Crystal  Symmetry  System  Theory  Remark  Result  measured
Ta3S4  P63/m, hexagonal  -  PET-MAD-S 1.6 (machine-learned potential)  -  Hill-averaged shear modulus GH 64.74 GPa; VRH-averaged elastic modulus E 159.4 GPa; elastic stiffness constant C11 166.5 GPa; elastic stiffness constant C12 52.40 GPa; elastic stiffness constant C13 62.18 GPa; elastic stiffness constant C33 211.2 GPa  -
WTaAs3  C2/m  (100) surface, 11.0 Å film  DFT-PBEsol  -  mean density of states in a window of roughly ±0.2 eV centred on EF 0.564 states/eV per atom  -
YSc2ZrSb2  I4mm, tetragonal  (100) surface plane, 4.2 Å thin film  r2SCAN+SOC  doubtful: it includes the strain energy of another functional's geometry  E_surf 1.25 J/m2  -
TaRuRhGe  I-4m2  (100) surface, 6.0 Å film  DFT-PBEsol  -  mean density of states in a window of roughly ±0.2 eV centred on EF 0.829 states/eV per atom  -
Y2TeS  P63/mmc  (11-20) surface, 6.0 Å film  r2SCAN+SOC  doubtful: it includes the strain energy of another functional's geometry  E_surf 0.94 J/m2  -
ThCr2Si2-type HoFe2Si2  I4/mmm  (100) surface, 3.9 Å film  DFT (r2SCAN)  doubtful: the cell isn't fully relaxed  WF 4.03 eV  -
TiNb2Mo3  Amm2, orthorhombic  (010) surface plane, 4.6 Å thin film  DFT (r2SCAN)  -  E_surf 2.54 J/m2  -
Ir2Zn2Ga  P4/mbm, tetragonal  Sn_Zn center, substitution level 1/12  hybrid DFT (HSE06)  -  mean density of states in a window of roughly ±0.4 eV centred on EF 0.211 states/eV per atom  -
Al6P5As  C2, monoclinic  -  hybrid DFT (HSE06)  -  Hill-averaged shear modulus GH 49.89 GPa; VRH-averaged elastic modulus E 125.9 GPa; νH 0.262; HV (empirical estimate) 7.533 GPa; longitudinal acoustic velocity (polycrystalline average) 7.723 km s⁻¹; polycrystalline transverse sound velocity 4.386 km s⁻¹  -
RhAl5  I4/mcm, tetragonal  neutral V_Al center (2-fold site), 48-atom supercell  SCAN+rVV10  -  mean density of states in a window of roughly ±0.4 eV centred on EF 0.349 states/eV per atom  -
ZrNb2C3  Immm  (010) surface, 4.5 Å film  DFT (r2SCAN)  -  mean density of states in a window of roughly ±0.2 eV centred on EF 0.388 states/eV per atom  -
LaSAt  R-3m, rhombohedral  -  B3PW91  -  theoretical largest gap near EF 3.553 eV; theoretical HOMO-LUMO energy gap ΔEHL 3.553 eV  -
trivanadium heptaoxide (V3O7)  Pmmn, orthorhombic  neutral Vac_O center (site 2 of 3), 40-atom supercell  BEEF-vdW  -  theoretical HOMO-LUMO energy gap ΔEHL 0.000 eV  -
Y5InAl2  Fmmm  neutral Al-on-Y antisite (4-fold site), 32-atom cell  DFT (r2SCAN)  -  mean radial displacement of the defect's first coordination shell (positive outward) -0.020 angstrom; maximum atomic displacement in the host lattice 0.116 angstrom  -
LiNbO3-type zinc tin trioxide  R3c, rhombohedral  Na_Sn center, 12.5% Na-doped  HISS  -  theoretical HOMO-LUMO energy gap ΔEHL 2.605 eV; total spin moment ms of the cell 3 μ_B; largest on-site spin moment 0.824 μ_B  -
SrMg2O3  Immm, orthorhombic  (100) surface plane, 8.3 Å thin film  hybrid DFT (HSE06)  -  electron affinity 1.90 eV  -
La6RuSn2  P-62m  -  DFT-PBEsol  -  volume per atom 29.6 Å^3/atom  -
Ba2GeO2Te2  P21/m, monoclinic  neutral Ge_i center, 28-atom supercell  DD-RSH-CAM  -  theoretical HOMO-LUMO energy gap ΔEHL 0.729 eV  -
PdNi4AlP  P4/mmm, tetragonal  Ge_Al center, substitution level 1/4  DFT (r2SCAN)  -  substitution energy 1.30 eV  -
cubic perovskite strontium ferrate(IV)  Pm-3m, cubic  neutral O_i center, relative to the pure elements, supercell of 35 atoms  hybrid DFT (HSE06)  doubtful: it includes the strain energy of another functional's geometry  formation energy E_f 2.24 eV  -
potassium lanthanum sulfide (KLaS2)  R-3m, rhombohedral  (11-20) surface plane, 8.5 Å thin film  HSE12s  -  theoretical bandgap 3.44 eV  KLaS2 (R-3m): band gap = 3.82 eV (doped, band edge in photoluminescence excitation)
SrYAuSe3  P21/m, monoclinic  -  DFT (r2SCAN)  -  volume per atom 26.1 Å^3/atom  -
CaAg2Se2  P-3m1, trigonal  (11-20) surface plane, 6.4 Å thin film  DFT (LDA)  doubtful: it includes the strain energy of another functional's geometry  E_surf 0.68 J/m2  -
Cs2NaAsBr6  Fm-3m, cubic  neutral Br_i center, relative to the pure elements, supercell of 30 atoms  DFT (r2SCAN)  -  formation energy E_f 1.22 eV  -
SnSi6C  Cm, monoclinic  (010) surface plane, 5.5 Å thin film  DFT (r2SCAN)  -  E_vac − E_VBM 5.03 eV  -
CsKTaBr4I2  I-4m2  -  vdW-DF2  -  mean density of states in a window of roughly ±0.4 eV centred on EF 0.784 states/eV per atom  -
CoSn4  P4/nbm, tetragonal  (100) surface plane, 6.2 Å thin film  DFT (r2SCAN)  -  theoretical bandgap 0.00 eV  -
TaFe4Rh  F-43m, cubic  -  DFT (r2SCAN)  -  mean density of states in a window of roughly ±0.4 eV centred on EF 0.827 states/eV per atom; spin polarization P close to the Fermi level -36.82 %; largest on-site spin moment 2.375 μ_B  -
Pu2Ni2In  P4/mbm, tetragonal  neutral Ni_Pu center, relative to the pure elements, supercell of 30 atoms  DFT-PBEsol  not the ground state  formation energy E_f 1.82 eV  -
gallium orthotantalate (GaTaO4)  Pna21, orthorhombic  (100) surface plane, 8.4 Å thin film  HSE12  -  theoretical smallest direct gap 4.667 eV  -
Ca4CuNi  Pmn21, orthorhombic  -  PET-OMat-S (machine-learned potential)  -  polycrystalline transverse sound velocity 2.187 km s⁻¹; θD^el 235.5 K  -
FeNi6  I4/mmm, tetragonal  -  BLYP  -  mean density of states in a window of roughly ±0.4 eV centred on EF 1.257 states/eV per atom; spin polarization P close to the Fermi level -60.45 %; largest on-site spin moment 2.520 μ_B  -